Calculated properties

Formula  Space group  Case  Theory  Remark  Result  experiment
GeSi<sub>5</sub>N<sub>8</sub>  Pm, monoclinic  (100) in-plane biaxial strain of -2.25%  MACE-MPA-0 (machine-learned potential)  -  mean atomic volume 10.6 Å3/atom  -
InNi<sub>2</sub>YLu  Amm2, orthorhombic  (100) in-plane biaxial strain of +1%  GGA-PBEsol  -  mean atomic volume 19.3 Å3/atom  -
Cd3HgS4  Pm  -  MACE-MPA-0 (machine-learned potential)  -  ΔE<sub>f</sub> -0.52 eV per atom  -
PtAu3Bi2Sn2  P3m1  -  SevenNet-l3i5 (machine-learned potential)  -  mean atomic volume 24.5 Å3/atom  -
Zr<sub>2</sub>SrBaO<sub>6</sub>  P4/mmm, tetragonal  -  HSE06@PBE  -  calculated electronic band gap 5.13 eV  -
InS  -  freestanding sheet, uniaxially strained in-plane by +0.75%, normal to a shortest lattice vector  GGA-PBE  -  average nearest-neighbor distance 2.552 angstrom; height difference Δz between the highest and lowest atoms 5.172 angstrom; minimum distance from S to its nearest neighbors 2.552 angstrom; distance from S to its farthest first-shell neighbor 2.557 angstrom; resulting in-plane strain in the transverse direction -0.210 %  -
CoAl3  Pm-3m  +3% uniaxial strain along [111]  GGA-PBE  -  lowest zone-center optical phonon frequency (negative if imaginary) 99.81 cm⁻¹  -
In4PAs3  I-42m  -  GGA-PBE  without LO-TO splitting  top zone-centre optical mode 287 cm⁻¹  -
TiZr<sub>2</sub>SiO<sub>8</sub>  Cmmm, orthorhombic  -2% uniaxial deformation along [100]  MACE-MPA-0 (machine-learned potential)  -  elastic strain energy 4.422 meV per atom; uniaxial stress (tension positive) -6.309 GPa  -
spinel Al<sub>2</sub>CdO<sub>4</sub>  -  -  MACE-MPA-0+D3(BJ) (machine-learned potential)  -  mean atomic volume 10.6 Å3/atom  -
AlIn<sub>2</sub>ScO<sub>6</sub>  R3, rhombohedral  R3 ordering, 58% unlike pairs  SevenNet-l3i5+D3(BJ) (machine-learned potential)  -  mean atomic volume 11.5 Å3/atom  -
ZrHf<sub>2</sub>S<sub>2</sub>Se<sub>4</sub>  -  freestanding sheet, uniaxially strained in-plane by +2.25%, normal to a shortest lattice vector  HSE06@PBE  -  CBM depth below vacuum 4.57 eV  -
Na<sub>2</sub>HCl  R-3m, rhombohedral  (0001) in-plane biaxial strain of +3%  HSE06@PBE  -  calculated minimum direct band gap 4.995 eV  -
AlIn<sub>2</sub>As<sub>3</sub>  I-4m2, tetragonal  -2% uniaxial deformation along [110]  GGA-PBEsol  -  elastic strain energy 1.775 meV per atom; uniaxial stress (tension positive) -1.046 GPa  -
orthorhombic InLiS<sub>2</sub>  -  -  GGA-PBEsol  -  cell parameter a 6.895 angstrom; b lattice parameter 8.043 angstrom; length of lattice vector c 6.482 angstrom; mass per unit volume 3.434 g/cm3; average nearest-neighbor distance 2.429 angstrom  a = 6.874, b = 8.033, c = 6.462 Å (orthorhombic wurtzite-type (beta-NaFeO2 type), Pna21 setting, X-ray diffraction, on the paper's own axes), density 3.44 g/cm³ (single crystal, annealed, rose-coloured)
MgZnO2  R-3m  +2.4% biaxial strain in the (0001) plane  GW (G0W0 from PBE)  -  calculated minimum direct band gap 4.496 eV  MgZnO2 (alloy, P63mc): band gap 4.5 eV (film)
Ga<sub>2</sub>PbSnP<sub>2</sub>As<sub>2</sub>  Cm, monoclinic  -  PET-MAD-S 1.6 (machine-learned potential)  -  ΔE<sub>f</sub> -0.05 eV per atom  -
Al<sub>2</sub>SeS  P3m1, trigonal  (0001) in-plane biaxial strain of +1.5%  r²SCAN+D3(BJ)  -  directionally averaged hole effective mass (harmonic mean) 0.588 m_e; elastic strain energy 4.315 meV per atom; mean biaxial stress (tension positive) 1.951 GPa  -
Cd3SeTe2  Imm2  -  GGA-PBEsol  -  compression modulus 45 GPa  -
PtCo<sub>3</sub>Si<sub>4</sub>  R3, rhombohedral  -  GFN1-xTB (tight binding)  -  lowest zone-center optical phonon frequency (negative if imaginary) 92.57 cm⁻¹  -
TiSnSi2O8  Immm  -  GGA-PBEsol  -  directionally averaged hole effective mass (harmonic mean) 1.603 m_e; Voigt–Reuss–Hill shear modulus 136.9 GPa; VRH Young's modulus 346.9 GPa; Poisson's ratio (Voigt–Reuss–Hill average) 0.267; longitudinal wave velocity of the polycrystalline aggregate 9.198 km/s  -
Zn<sub>3</sub>MgS<sub>3</sub>Te  P3m1, trigonal  +1.5% uniaxial deformation along [11-20]  LAK  -  calculated electronic band gap 1.06 eV  -
LiLaVAs2  Pmmm  +2.4% biaxial strain in the (100) plane  DFT-LDA  -  net magnetic moment μ 0.38 μ_B/atom  -
ScYN<sub>2</sub>  P4/mmm, tetragonal  -  HSE  -  calculated electronic band gap 0.95 eV  -